How well do first-principles methods describe iron cordierite Fe2Al4Si5O18?

### Density
| source | value | notes |
|---|---|---|
| r²SCAN+U | 2.72 g/cm³ | calculated |
| expt. | 2.77 g/cm³ | sekaninaite, orthorhombic |

### Formation energy
| source | value | notes |
|---|---|---|
| r²SCAN+U | -2.992 eV/atom | calculated |
| expt. | -2019.7 kcal/mol, or -3.0201 eV/atom | formation enthalpy, ferrocordierite |

### Volume
| source | value | notes |
|---|---|---|
| r²SCAN+U | 13.66 Å³/atom | calculated |
| expt. | 13.56 Å³/atom | 298 K, diffraction |